First-principles data

crystal, symmetry, system, method, remark, result, expt.
NbMo, Cmmm, +0.75% shear deformation between [010] and [100], WC, -, density of states within about 0.2 eV of the Fermi level 0.636 states/eV per atom; mean Fermi velocity 7.545 10⁵ m/s, -
HfTaNbN3, P21/m, -, WC, -, density of states within about 0.4 eV of the Fermi level 0.294 states/eV per atom, -
wurtzite boron monoarsenide, P63mc, -, MS2, -, volume 14 Å³ per atom, BAs (F-43m): volume = 13.63 Å³/atom (diffraction)
PtNi3Si4, R3, -, AM05, doubtful: it includes the strain energy of another functional's geometry, formation energy -0.5 eV per atom, -
ZrTiSiGe, Pm, +1.6% uniaxial deformation along [010], PBEsol, -, longest distance from Ti to its first shell of neighbours 2.888 Å; mean transverse strain -0.485 %, -
CsCdBr3, P63/mmc, "+2% uniaxial strain along [11-20], other dimensions held", HSE06@PBE, -, calculated smallest direct gap 3.975 eV, unstrained CsCdBr3 (P63/mmc): optical gap = 4.1 eV (experimental value quoted from earlier work)
ZrMoS4, P-6m2, -, LDA, doubtful, density of states within about 0.2 eV of the Fermi level 0.188 states/eV per atom, -
InAlN2, Cm, +1.5% uniaxial deformation along [100], RPBE, doubtful, hole mass (harmonic mean over directions) 0.378 m_e, -
Zr2InC MAX phase, P63/mmc, -, WC, -, formation energy -0.8 eV per atom, -
WMo7N8, Cm, -, r2SCAN, -, volume 10 Å³ per atom, -
Pd3Bi2AlI2, I-4m2, -, LDA, -, calculated band gap 0.0 eV, -
HfZrP2F2, -, two-dimensional structure, PBE, doubtful, electron affinity 5.0 eV, -